tetragonal Cr5B3 (space group I4/mcm, tetragonal) by r²SCANh → magnetic moment 0.4 μB per atom
orthorhombic Nb2K4S11 (space group Pca2_1, orthorhombic), based on the r²SCAN-rVV10 crystal structure by G0W0@r²SCAN, plus r²SCAN's shift by spin-orbit coupling → calculated band-gap energy 2.9 eV
LiMgPO4 (space group Pnma) by DFT-PBEsol → lattice parameter along the a axis 10.150 Å, b-axis lattice constant 5.900 Å, c-axis length 4.685 Å; vs measured: a = 10.147, b = 5.909, c = 4.692 Å (diffraction, on the paper's own axes)
tetragonal lead fluorobromide (PbBrF) (space group P4/nmm, tetragonal) by revTPSS → bulk modulus B 43 GPa
alpha-Bi2O3 (space group P21/c) by AM05 → lattice parameter along the a axis 5.858 Å, b-axis lattice constant 8.211 Å, c-axis length 7.468 Å, unit-cell angle β 112.52 deg; vs measured: a = 5.849, b = 8.164, c = 7.504 Å (alpha, monoclinic, 300 K, synchrotron powder XRD, on the paper's own axes)
monticellite (calcium magnesium orthosilicate) (space group Pnma, orthorhombic) by optB88-vdW → bulk modulus B 107 GPa; vs measured: bulk modulus 113.4 GPa (monticellite, 298 K)
TiBr2 (space group P-3m1) by vdW-DF2 → enthalpy of formation -1.2 eV per atom; vs measured: formation enthalpy -398 kJ/mol, or -1.37 eV/atom (CdI2 type)
alpha-boron suboxide by SCAN → single-crystal elastic constant C33 493 GPa, single-crystal elastic constant C44 188 GPa, single-crystal elastic constant C66 243 GPa
tetragonal CuAg3S2 (space group I4_1/amd, tetragonal) by DFT (LDA) → cell volume per atom 16 Å^3/atom; vs measured: volume 18.41 Å³/atom (diffraction)
chalcopyrite silver indium sulfide (space group I-42d, tetragonal) by rVV10 → enthalpy of formation -0.4 eV per atom
CaTa4O11 (space group P6322), on the r2SCAN structure by an optimally tuned hybrid with spin-orbit coupling → calculated smallest valence-to-conduction band separation at the same k-point 5.71 eV; vs measured: band gap 4.5 eV (optical transmission)
cubic perovskite ETO by hybrid DFT (HSE06) → calculated band-gap energy 0.6 eV
monoclinic gold(III) chloride (AuCl3) (space group P2_1/c, monoclinic) by LAK → enthalpy of formation -0.5 eV per atom; vs measured: formation enthalpy -118 kJ/mol, or -0.306 eV/atom (298 K)
orthorhombic LFP (LiFePO4) (space group Pnma, orthorhombic) by HSEsol → high-frequency relative permittivity 2.97
tetragonal bismuth copper oxyselenide (BiCuOSe) (space group P4/nmm, tetragonal) by LAK → vL 3.53 km/s, transverse sound speed cT 1.70 km/s, θD 209 K; vs measured: longitudinal speed of sound 3.29 km/s (polycrystal, 295 K, ultrasonic pulse-echo), transverse speed of sound 1.9 km/s (polycrystal, 295 K, ultrasonic pulse-echo), Debye temperature 243 K (polycrystal, from elastic constants, from ultrasonic speeds of sound)
tetragonal barium carbide (space group I4/mmm, tetragonal) by DFT (r2SCAN) → calculated smallest valence-to-conduction band separation at the same k-point 2.61 eV
Na2SO3 (space group P-3) by HSEsol → calculated smallest valence-to-conduction band separation at the same k-point 6.70 eV
rock-salt TmAs (space group Fm-3m) by rVV10 → lattice parameter along the a axis 5.778 Å; vs measured: a = 5.719 Å (NaCl structure)
gamma-silicon nitride (space group Fd-3m, cubic), at the r2SCAN geometry by r²SCAN0 → calculated smallest valence-to-conduction band separation at the same k-point 5.92 eV; vs measured: band gap 5.05 eV (γ, spinel, direct)
Magnéli phase violet tungsten oxide by vdW-DF-cx → local spin moment on W 0.00 μ_B
rock-salt lanthanum antimonide (space group Fm-3m, cubic) by DFT-PBE → enthalpy of formation -1.3 eV per atom; vs measured: formation enthalpy -70.8 kcal/mol (NaCl type)
strontianite (SrCO3) (space group Pnma) by revTPSS, Reuss's bound, as under hydrostatic pressure → bulk modulus B 56 GPa; vs measured: bulk modulus 62 GPa (powder, high-pressure X-ray diffraction)
Heusler GaHfPd2 by SCAN → magnetic moment 0.0 μB per atom
CsH2PO4 (space group P21/m) by AM05 → lattice parameter along the a axis 4.909 Å, b-axis lattice constant 6.409 Å, c-axis length 8.199 Å, unit-cell angle β 110.29 deg; vs measured: a = 7.912, b = 6.383, c = 4.882 Å (295 K, on the paper's own axes)